Benchmark for hexagonal URe2

Lattice constant a. Measurements give 5.405 Å (C14, high-temperature form, above 180 C) and 5.433 Å (MgZn2 type, high-temperature form). Calculations give 5.473 Å with DFT (PBEsol) and 5.514 Å with DFT (r2SCAN).

Lattice constant c. In the lab it is 8.501 Å (MgZn2 type, high-temperature form, above 180 C). Calculations give 8.122 Å with DFT (PBEsol) and 8.151 Å with DFT (r2SCAN).

Volume. In the lab it is 18.24 Å³/atom (diffraction). Calculations give 17.56 Å³/atom with DFT (PBEsol), 18.13 Å³/atom with MACE-MPA-0 (machine-learned potential) and 17.89 Å³/atom with DFT (r2SCAN).